crystal	space group	case	functional	remark	result	lab value
rhombohedral Ga	R-3m	-	TASK	-	near-Fermi-level density of states (DOS, window half-width ≈ 0.4 eV) 0.183 states/eV per atom	-
tetragonal Mg3Hg2Se5	I-4m2	-	DFT-HSE06	-	theoretical E_g^dir 1.435 eV; reciprocal of the direction-averaged inverse hole effective mass 0.432 m_e	-
monoclinic Cd2Zn2TeS3	Cm	-	rMS-RPBEl	-	effective mass of electrons 0.14 m_e	-
monoclinic ZnAl2SiN4	Pm	-	HSE06@PBE	-	theoretical band gap 4.01 eV	-
tetragonal Np2Pt2Sn	P4/mbm	-	MACE-MPA-0 (machine-learned potential)	-	Voigt–Reuss–Hill shear modulus 31.42 GPa; aggregate Young's modulus Y (VRH) 85.95 GPa; elastic stiffness constant C11 141.6 GPa; elastic stiffness constant C12 86.62 GPa; elastic stiffness constant C13 95.38 GPa; elastic stiffness constant C33 138.1 GPa	-
MgCoAl4O8	F-43m	-	LDA+U	-	maximum site-projected spin moment 2.570 μB	-
tetragonal RhPtCuAl6	P4mm	-	DFT-HSE06	doubtful: it includes the strain energy of another functional's geometry	formation energy -0.56 eV/atom	-
orthorhombic YCoIr4	Cmmm	under an applied pressure of 2.5 GPa	DFT-PBEsol	-	volume per atom 15.9 Å^3/atom	-
orthorhombic Co2AgRu4	Imm2	-	DFT-PBEsol	-	ρ_calc 11.51 g cm⁻³; mean distance to the closest neighbouring atom 2.556 Å; cell parameter a 2.655 Å; b lattice parameter 3.651 Å; lattice parameter c 18.75 Å; average distance from the Co site to its 12 nearest neighbors 2.628 Å	-
tetragonal Co9ZnGa2	P4/mmm	-1.5% biaxial strain parallel to (001)	PBEsol+DMFT	-	maximum long-time d-shell magnetic moment in the paramagnetic phase 0.788 μB; largest instantaneous d-shell moment m_inst 1.567 μB; quasiparticle mass enhancement 1/Z 2.364	-
hexagonal Ti2PtCuAl2	P-6m2	under uniaxial strain of -1.6% in the [1-100] direction	CHGNet 0.3.0 (machine-learned potential)	-	volume per atom 15.1 Å^3/atom	-
tetragonal Zr2W3TiC6	P4mm	-	PET-OMat-S (machine-learned potential)	-	frequency of the lowest Γ-point optical mode (negative values denote imaginary frequencies) 59.48 cm⁻¹	-
pyrochlore Sc2Si2O7	-	-	DFT-r2SCAN	-	volume per atom 9.1 Å^3/atom	Sc2Si2O7 (C2/m): volume 11.47 Å³/atom (diffraction)
Pb4Hg2Se5Te	P-3m1	-	vdW-DF3-opt2	-	formation energy -0.39 eV/atom	-
Hf3VFe8	R3m	-	PET-OMat-S (machine-learned potential)	-	Voigt–Reuss–Hill shear modulus 68.45 GPa; aggregate Young's modulus Y (VRH) 174.4 GPa; elastic stiffness constant C11 225.6 GPa; elastic stiffness constant C12 85.52 GPa; elastic stiffness constant C13 74.12 GPa; elastic stiffness constant C33 236.4 GPa	-
NiCo2Sn2	Pmma	-	MACE-MPA-0 (machine-learned potential)	-	volume per atom 15.0 Å^3/atom	-